r2SCAN+rVV10 gives GeSb2S4 [R-3m] a volume per atom of 23.0 Å³/atom.
r²SCAN gives SrCaIn4O8 [F-43m] (remark: without LO-TO splitting) a highest Γ-point phonon frequency of 613 cm^-1.
DFT-LDA gives NaZnAsO4 [I-4] (-1% uniaxial strain along [100]) a strain-induced change in total energy of 0.173 meV per atom and an axial stress under uniaxial loading (tensile positive) of -0.375 GPa.
LDA+SOC gives NbO [R-3m] a lowest optical-branch frequency at the BZ center (negative for an imaginary mode) of 269.6 cm^-1.
HISS gives Cd2Mg3S2Te3 [R3m] (+2% biaxial strain in the (0001) plane) a calculated bandgap energy of 1.90 eV.
DFT-LDA predicts that Na2Be2PAs [P-6m2] has an electron effective mass m* of 0.51 m0.
GGA-PBEsol gives Ca2MgN2 [Cc] (remark: doubtful) a one-third of the trace of the high-frequency dielectric tensor of 6.885 and a long-wavelength refractive index n∞ averaged over polarisation directions of 2.624.
GGA-PBEsol gives Ti3Pt3Sn2Si [P3m1] (remark: without LO-TO splitting) a highest Γ-point phonon frequency of 319 cm^-1.
mBEEF gives Pt4Ni3PdSi4 [I-42m] (remark: doubtful: it includes the strain energy of another functional's geometry) an enthalpy of formation of -0.64 eV per atom.
r²SCAN gives TiFe4S4 [I4/m] (remark: doubtful) a DOS within ~0.4 eV of EF of 0.421 states/eV per atom, a spin polarization near the Fermi level of -55.98 %, a largest normal-mode wavenumber at the simulation cell's Brillouin-zone center of 353.4 cm^-1, a maximum local spin moment of 3.103 μ_B and a ΔE_mix vs. I4/m Ti5S4 and I4/m Fe5S4 of -2.492 meV per atom.
GGA-PBEsol predicts that CdHgZn2Te4 [Cm] (-1% uniaxial strain along [100]) has a volume per atom of 30.8 Å³/atom.
TPSS gives CoIrAg [I4mm] (on the lattice of CoNiAg) a DOS within ~0.2 eV of EF of 1.108 states/eV per atom, an average band velocity magnitude at EF of 2.920 10⁵ m/s, a spin polarization near the Fermi level of -4.32 % and a maximum local spin moment of 1.370 μ_B.
GGA-PBEsol gives BaPdGe3 [I4mm] a lowest optical-branch frequency at the BZ center (negative for an imaginary mode) of 98.79 cm^-1.
HSE predicts that CaCu2GeS4 [I222] has a lowest optical-branch frequency at the BZ center (negative for an imaginary mode) of 67.88 cm^-1.
PBE0 gives Ga3AlP4 [R3m] a calculated direct band gap of 3.307 eV.
r²SCAN predicts that corundum-type In2S3 has a volume per atom of 22.3 Å³/atom. In the lab, In2S3 (R-3c) shows a volume of 21.83 Å³/atom (diffraction).
HISS predicts that Sc2Zn3Ge [R-3m] has a volume per atom of 17.0 Å³/atom.
GGA-PBEsol predicts that GdSc4 [I4/mmm] (remark: not the ground state) has a crystal density of 4.507 g/cc, an avg. NN distance rNN of 3.225 Å, a lattice parameter along the a axis of 3.284 Å, a lattice parameter c of 23.03 Å and a Gd-site bond length averaged over the 12 nearest neighbours of 3.333 Å.
GGA-PBEsol gives Al2WO6 [P-31m] a lowest optical-branch frequency at the BZ center (negative for an imaginary mode) of 260.1 cm^-1, a one-third of the trace of the high-frequency dielectric tensor of 5.308, a long-wavelength refractive index n∞ averaged over polarisation directions of 2.304 and a signed birefringence (nε − nω) of 0.195.
HSE predicts that HfRuIrAl [F-43m] (on the lattice of TiRuIrAl) has a calculated direct band gap of 0.841 eV.
HISS gives SnGe3SeTe3 [Pm] (-1.5% biaxial strain in the (001) plane, other dimensions held) a calculated direct band gap of 0.874 eV.
GGA-PBEsol predicts that NaIn3P2Te2 [P-4m2] (remark: doubtful: the cell is unstable against strain in DFT) has a second-order elastic constant C11 of 72.56 GPa, a second-order elastic constant C12 of 14.51 GPa, a second-order elastic constant C13 of 28.71 GPa, a second-order elastic constant C33 of 57.30 GPa and a second-order elastic constant C44 of -6.57 GPa.
vdW-DF-cx predicts that Zr2CO [P4mm] has a DOS within ~0.4 eV of EF of 0.319 states/eV per atom.
HSE gives ZrIr2Zn [P4/mmm] (+1.5% biaxial strain in the (110) plane) a volume per atom of 15.7 Å³/atom.